Calculated properties

According to DFT-r2SCAN, MgSeO$_{4}$·3H$_{2}$O [P2$_{1}$3] has a volume of 9.5 Å³ per atom.
According to DFT-r2SCAN, Ba$_{8}$Bi$_{2}$O$_{11}$(100) [P2$_{1}$/c] (remark: on (100), next to Ba and O) has a barrier to splitting gaseous H2 in r2SCAN of 0.01 eV, a barrier to splitting adsorbed H2 in r2SCAN of 0.09 eV, a transition-state energy for splitting H2 in r2SCAN of 0.01 eV and an energy of H2's fragments side by side in r2SCAN of -0.16 eV.
According to DFT-HSE06, HfSe$_{2}$S [P2$_{1}$/m] has a theoretical band gap of 1.07 eV.
At the DFT-r2SCAN level, ordered In$_{0.5}$Al$_{0.5}$P [Pmn2$_{1}$] shows a shear modulus of 41 GPa and a Young's modulus of 105 GPa.
According to DFT-r2SCAN, TaSiP(001) [P4/nmm] (remark: on (001), next to P and Ta) has a barrier to splitting gaseous H2 in r2SCAN of 0.78 eV, a transition-state energy for splitting H2 in r2SCAN of 0.78 eV and an energy of H2's fragments side by side in r2SCAN of -0.07 eV.
At the DFT-r2SCAN level, CoMn3Mo2N6 [R3m] shows an energy of formation of -0.50 eV per atom.
At the a learned potential, on a structure that the potential relaxed and DFT didn't level, BaAl2Si [Cmcm] shows a volume by a learned potential, on a structure that it relaxed and DFT didn't of 23.96 Å³ per atom, a formation energy by a learned potential, on a structure that it relaxed and DFT didn't of -0.297 eV per atom and an energy above rivals by a learned potential, on a structure that it relaxed and DFT didn't of 86 meV per atom.
According to DFT-r2SCAN, B2 NiAl [Pm$\bar{3}$m] has a shear modulus of 84 GPa and a Young's modulus of 219 GPa. Experiment gives NiAl (Pm-3m) a shear modulus of 71.5 GPa (polycrystal, 295 K) and a Young's modulus of 206 GPa (B2).
At the r2SCAN+rVV10 level, ordered Sn$_{0.2}$Ge$_{0.8}$(110) [I4$_{1}$/a] shows a work function of 4.52 eV.
According to DFT-HSE06, Sr4AgAsSeS2 [P63/mmc] has a theoretical least direct gap of 1.28 eV, a theoretical band gap with spin-orbit coupling of 0.90 eV, a density of 4.51 g/cm³ and an energy above competing phases of 20 meV/atom.
According to DFT-r2SCAN, Ho$_{2}$MgRu$_{2}$Si$_{3}$ [Cmcm] (remark: 4f moments left out) has a net moment of 0.00 μB per atom.
At the r2SCAN+rVV10 level, CsSc$_{7}$In$_{6}$Te$_{14}$ [R$\bar{3}$] shows a volume of 31.1 Å³ per atom.